Computed values

We ran HSE06 on MgSb2O6 (C2/m) and found that its absorption edge at α = 10 μm⁻¹ is 4.688 eV, its reflectivity at 589 nm is 9.491 %, its RI at 589 nm is 1.891, its extinction coefficient k at 589 nm is 0.000, its RI at 193 nm is 1.966 and its extinction coefficient k at 193 nm is 0.477. In experiments on MgSb2O6 (bystromite, P42/mnm), the refractive index is 1.885 (at 589 nm).
When La2GaTe (lanthanum gallium telluride) (R-3m, No. 166) is calculated with PBEsol, the cell volume per atom is 31.3 Å3/atom.
We ran r2SCAN on MgSn3S4 (magnesium tin sulfide) (R-3m, No. 166) and found that its ΔHf is -0.66 eV atom⁻¹.
We ran rVV10 on La2SnBr2 (lanthanum tin bromide) (R-3m, No. 166) and found that its cell volume per atom is 36.0 Å3/atom.
When the Mn-Pt-Pd-Ni compound Mn5Pt2PdNi2 (P4/mmm, No. 123) is calculated with PBEsol+DMFT, the largest long-lived d-shell local moment in the paramagnetic state is 3.915 μ_B and the maximum short-time (τ = 0) d-shell moment is 4.022 μ_B.
When Sr3SiO (Pnma, No. 62) (+0.75% shear strain between [100] and [010]) is calculated with HSE06, the calculated Eg is 0.84 eV. Experiment gives unstrained Sr3SiO (Pnma) a band gap of 0.84 eV (powder, diffuse reflectance).
We ran HSE06 on Bi2YS4Cl (C2/m, No. 12) (at 1.5 GPa) and found that its lattice parameter a is 12.65 angstrom, its b-axis lattice constant is 3.938 angstrom, its unit-cell edge length c is 8.398 angstrom, its mass per unit volume is 5.848 g/cm³ and its mean nearest-neighbour distance is 2.743 angstrom.
We ran HSE06 on the Au-In-Ag compound Au6In2Ag (C2/m, No. 12) and found that its calculated Eg is 0.00 eV.
We ran r2SCAN on Hg3Zn2S5 (R3m) (+1% biaxial strain in the (11-20) plane) and found that its calculated lowest direct band-gap energy E_dir is 0.285 eV.
We ran r2SCAN on HfSn2WSe8 (hafnium tin tungsten selenide) (P3m1, No. 156) and found that its DOS near EF (about ±0.4 eV) is 0.195 states/eV per atom.
When MoWCoNi2Si4 (C2, No. 5) is calculated with r2SCAN, the DOS near EF (about ±0.4 eV) is 0.454 states/eV per atom.
We ran PBEsol on the Fe-Co-Pt compound Fe5Co4Pt (P4/mmm, No. 123) (+2.4% uniaxial strain along [001]) and found that its DOS near EF (about ±0.2 eV) is 0.780 states/eV per atom, its spin polarization near EF is -57.29 %, its maximum atom-resolved spin moment is 2.784 μ_B, its E_strained − E_unstrained is 2.293 meV atom⁻¹ and its uniaxial stress (+ tensile, − compressive) is 2.749 GPa.
We ran PBEsol+D3(BJ) on Ga2Al4P3As3 (Pm, No. 6) and found that its calculated lowest direct band-gap energy E_dir is 1.352 eV.
We ran PBEsol on the Co-Ga-Al-In compound Co3GaAl2In (C2/m, No. 12) (-4.5% biaxial strain in the (001) plane) and found that its DOS near EF (about ±0.2 eV) is 0.542 states/eV per atom, its spin polarization near EF is -0.62 %, its maximum atom-resolved spin moment is 0.283 μ_B and its mean biaxial stress (tension positive) is -18.38 GPa.
We ran optB88-vdW on BaIrSiO6 (P312, No. 149) (remark: doubtful: it includes the strain energy of another functional's geometry) and found that its ΔHf is -2.12 eV atom⁻¹.
We ran HISS on SrTaNiAs2 (strontium tantalum nickel arsenide) (I-4m2, No. 119) and found that its calculated Eg is 0.00 eV.
We ran PET-OMAD-S (machine-learned potential) on the Sr-In compound SrIn (R-3m, No. 166) (started as R-3m) and found that its cell volume per atom is 35.2 Å3/atom.
We ran BEEF-vdW on Ta5CuAl4 (P4/mmm) and found that its cell volume per atom is 16.5 Å3/atom.
We ran r2SCAN on NaCaP (sodium calcium phosphide) (F-43m, No. 216) and found that its electron effective mass m* is 0.66 m_0.
When CdNbF6 (Fm-3m) is calculated with LDA, the cell volume per atom is 17.4 Å3/atom.
When Mo4Mn5CrNi2 (C2/m) is calculated with HSE06, the calculated Eg is 0.00 eV.
We ran PET-OMAD-S (machine-learned potential) on the Ag-Cu-In compound Ag12CuIn3 (P4/mmm, No. 123) (+2.4% uniaxial strain along [110], other dimensions held) and found that its E_strained − E_unstrained is 4.106 meV atom⁻¹ and its uniaxial stress (+ tensile, − compressive) is 3.026 GPa.
When Ti2VS2Se4 (P3m1, No. 156) is calculated with LDA, the magnetization M is 0.04 Bohr magnetons per atom.
When La2ScSn2 (Immm) is calculated with r2SCAN+D3(BJ)-ATM, the ΔHf is -0.81 eV atom⁻¹.
When the Ta-V-W compound TaVW6 (Cmmm, No. 65) is calculated with PET-OMat-S (machine-learned potential), the lowest optical phonon frequency at Γ (imaginary shown as negative) is 133.9 cm⁻¹.
We ran HSE06 on CuLi2IrH6 (P-3m1) and found that its cell volume per atom is 9.8 Å3/atom.
We ran HSE06 on BaNa4Y4 (I4/mmm) and found that its DOS near EF (about ±0.2 eV) is 0.759 states/eV per atom.
We ran rVV10 on Ti3S4Te2 (C2/m, No. 12) (remark: without LO-TO splitting) and found that its highest optical phonon frequency at Γ is 350 cm⁻¹.
We ran RPA@r2SCAN on AlCoF6 (aluminum cobalt fluoride) (R-3, No. 148) and found that its ΔHf is -2.88 eV atom⁻¹.
When PbAu2GeO4 (I222) is calculated with SCAN0, the calculated lowest direct band-gap energy E_dir is 3.035 eV.
When Pb3SnSe2Te2 (R3m, No. 160) is calculated with PBEsol, the ΔHf is -0.43 eV atom⁻¹.
We ran HSE06 on the Fe-Co-Ni compound FeCo3Ni (Pmm2, No. 25) (on the lattice of IrCo3Ni) and found that its DOS near EF (about ±0.4 eV) is 0.370 states/eV per atom, its spin polarization near EF is -4.12 % and its maximum atom-resolved spin moment is 3.317 μ_B.